Compound & Space group & Case & Functional & Remark & Result & experimental value \\
\hline
CuZn₂As & #225 & - & r²SCAN-L & - & density of states within about 0.2 eV of the Fermi level 0.223 states/eV per atom; mean Fermi velocity 8.249 10⁵ m/s & - \\
BiIr₂Hf₂Sb & #115 & - & LDA & - & electron effective mass 0.09 m_e & - \\
ZnAg₂SiSSe₃ & #8 & under biaxial strain of -0.8% in the (100) plane & HSE06 & - & volume 23.3 Å³/atom & - \\
TiMo3CN3 & P3m1 & - & SevenNet-l3i5 (machine-learned potential) & - & elastic constant C44 74.75 GPa; Poisson's ratio (Hill average) 0.340; longitudinal speed of sound in a polycrystal 7.514 km/s; transverse speed of sound in a polycrystal 3.696 km/s; elastic Debye temperature 568.9 K & - \\
NbTa₂AsN₂ & #38 & - & TM & - & density of states within about 0.2 eV of the Fermi level 0.078 states/eV per atom & - \\
WMoSn & I4/mmm & +1% biaxial strain in the (001) plane & CHGNet 0.3.0 (machine-learned potential) & - & lowest optical phonon at the zone centre (negative if imaginary) 35.48 cm⁻¹ & - \\
YInSc₆N₈ & #160 & - & PBEsol & - & elastic constant C33 404.7 GPa; elastic constant C44 129.4 GPa; Poisson's ratio (Hill average) 0.217; longitudinal speed of sound in a polycrystal 8.670 km/s; transverse speed of sound in a polycrystal 5.214 km/s; elastic Debye temperature 756.2 K & - \\
Sn₂GaFe₃ & #191 & - & PBEsol & - & bulk modulus 130 GPa & - \\
Ga₃W & #25 & - & PBEsol & - & lowest optical phonon at the zone centre (negative if imaginary) 69.78 cm⁻¹ & - \\
LuAlSn & P-6m2 & - & PET-OMat-S (machine-learned potential) & without LO-TO splitting & highest zone-center phonon 249 cm-1 & - \\
Mo2S3Se & P3m1 & - & r²SCAN+D3(BJ) & - & calculated band gap 0.80 eV & Mo2S3Se (alloy, P63/mmc): optical gap = 1.79 eV (1 layer, photoluminescence) \\
zinc blende ZnO & - & - & LDA & - & Poisson's ratio (Hill average) 0.380; longitudinal speed of sound in a polycrystal 6.090 km/s; transverse speed of sound in a polycrystal 2.676 km/s; elastic Debye temperature 399.4 K & ZnO (P63mc): Poisson's ratio = 0.345 (isotropic average of measured elastic constants), longitudinal speed of sound = 6.4 km/s (300 K), transverse speed of sound = 2945 m/s (single crystal, thickness shear mode), Debye temperature = 419 K (298 K, from elastic constants, sound velocities) \\